Computed values

## orthorhombic HgSnSe in Cmme
DFT-PBEsol results
cell volume per atom: 25.7 Å^3/atom

## orthorhombic BaCaMg₄Sb₄ in Cmmm, superlattice with 1/1 periodicity
r²SCAN+D3(BJ) results
cell volume per atom: 28.9 Å^3/atom

## InBiTe2 in R-3m
DFT-HSE06 results
cell volume per atom: 33.6 Å^3/atom

## NiAs-type AlP in P63/mmc
DFT (LDA) results
cell volume per atom: 15.7 Å^3/atom

## wurtzite HgTe
DFT-r2SCAN results
remark: doubtful
cell volume per atom: 35.6 Å^3/atom
expt.: HgTe (F-43m): volume = 34.01 Å³/atom (diffraction)

## orthorhombic Sc₆SiGeS₄ in Pmmn, superlattice with 2/2 periodicity
DFT-PBEsol results
cell volume per atom: 18.0 Å^3/atom

## zinc-blende ScN in F-43m
TPSS results
cell volume per atom: 14.7 Å^3/atom
expt.: ScN (Fm-3m): volume = 11.46 Å³/atom (diffraction)

## rhombohedral MgGeP₂ in R3m
DFT-PBEsol results
cell volume per atom: 22.4 Å^3/atom

## cubic TiS₂
DFT-r2SCAN results
cell volume per atom: 19.7 Å^3/atom
expt.: TiS2 (C2/m): volume = 39.12 Å³/atom (diffraction)

## CsNaZn2AsP in P4mm, 1 + 1 superlattice
DFT-r2SCAN results
cell volume per atom: 25.3 Å^3/atom

## orthorhombic CsKNbVN₄ in Pmm2, superlattice with 2/2 periodicity
DFT-r2SCAN results
cell volume per atom: 19.6 Å^3/atom

## tetragonal Ni₂PdPtSi₂ in P4mm, superlattice with 1/1 periodicity
PET-OMat-S (machine-learned potential) results
cell volume per atom: 12.9 Å^3/atom

## trigonal BaInSnH in P3m1
DFT-r2SCAN results
cell volume per atom: 26.8 Å^3/atom

## monoclinic ZrTiO₄ in P2₁/m, superlattice with 4/4 periodicity
DFT-r2SCAN results
cell volume per atom: 12.9 Å^3/atom

## A15 Mo₃Pt
DFT-r2SCAN results
cell volume per atom: 15.5 Å^3/atom
expt.: volume = 15.50 Å³/atom (diffraction)

## tetragonal LaFePdSb₂ in P4/nmm
DFT-r2SCAN results
cell volume per atom: 21.2 Å^3/atom

## orthorhombic Pd₂B in Pnnm
DFT-HSE06 results
cell volume per atom: 12.6 Å^3/atom
expt.: volume = 12.47 Å³/atom (diffraction)

## AlGaTe2 in P4/mmm, 3 + 3 superlattice
DFT-r2SCAN results
cell volume per atom: 25.2 Å^3/atom

## PbSeS in P2/m, 1 + 1 superlattice
DFT-PBEsol results
cell volume per atom: 28.8 Å^3/atom

## orthorhombic NbRuO₄ in Pmn2₁, superlattice with 2/2 periodicity
DFT-PBEsol results
cell volume per atom: 11.1 Å^3/atom

## rhombohedral TaNbS₄ in R3m, superlattice with 1/1 periodicity
r²SCAN+D3(BJ) results
cell volume per atom: 19.2 Å^3/atom

## V6PdPt in Pm-3, 1 + 1 superlattice
DFT-r2SCAN results
cell volume per atom: 13.7 Å^3/atom

## hexagonal TiPtIn in P6₃/mmc
MACE-MPA-0 (machine-learned potential) results
cell volume per atom: 17.4 Å^3/atom

## trigonal Ni₂Ga₂Al in P-3m1
PET-OMat-S (machine-learned potential) results
cell volume per atom: 13.9 Å^3/atom